1. SrYZn intermetallic (space group P4/nmm): AM05 E_form -0.07 eV/atom
2. strontium iridium cadmium silicide Sr₂Ir₂CdSi (space group P4mm): DFT (r2SCAN) lattice parameter along the a axis 4.376 angstrom, unit-cell edge length c 7.688 angstrom, mass density 7.899 g/cm3, average nearest-neighbor distance ⟨dNN⟩ 2.703 angstrom, mean bond length at the Cd site for 4-fold coordination 2.777 angstrom
3. AlZn₃ intermetallic (space group R3̄m), biaxial ε∥ = -1.5%, (0001) plane: hybrid DFT (HSE06) (remark: doubtful: it relaxed to a cell whose proportions differ from the given one's by over 8%; without LO-TO splitting) maximum zone-center phonon frequency (no LO-TO splitting) 260 cm^-1
4. cobalt lead fluoride CoPbF₆ (space group R3̄): hybrid DFT (HSE06) maximum local spin moment 3.238 μ_B
5. ordered Cs₁.₅Rb₀.₅CuAs₀.₅P₀.₅ (space group Pm): DFT (r2SCAN) volume 33.1 Å³ per atom
6. lanthanum titanium silicide LaTi₂Si₄ (space group I4/mmm): SOGGA DOS within ~0.2 eV of EF 0.445 states/eV per atom
7. zinc germanium dinitride (space group R3m): PBEsol0 calculated Eg (direct) 1.189 eV [experiment: ZnGeN2 (Pna21): band gap = 3.2 eV (powder, diffuse reflectance at room temperature)]
8. Fe₂Co intermetallic (space group I4/mmm), at 16 GPa: PBEsol+SOC net magnetic moment μ 2.28 μB/atom
9. ordered MgSe₀.₅Te₀.₅ (space group R3̄m): DFT (r2SCAN) lowest Γ-point phonon frequency excluding acoustic modes (imaginary reported as negative) 78.07 cm^-1
10. cadmium magnesium sulfide Cd₂MgS₃ (space group P6₃mc): DFT (LDA) volume 23.8 Å³ per atom
11. silver strontium antimonide Ag₄SrSb₂ (space group R3̄m), fixed Ag₄SrAs₂ cell: MS-B86bl DOS within ~0.2 eV of EF 0.172 states/eV per atom
12. dilithium oxide (space group Fm3̄m), uniaxial strain ∥ [001]: +1%: DFT-PBEsol mass density 2.042 g/cm3, average nearest-neighbor distance ⟨dNN⟩ 1.991 angstrom, minimum first-shell distance around Li 1.991 angstrom, maximum distance from Li to its first-shell neighbors 1.991 angstrom, ⟨ε⊥⟩ -0.088 % [experiment: unstrained Li2O (Fm-3m): density = 2.01 g/cm³ (288 to 293 K)]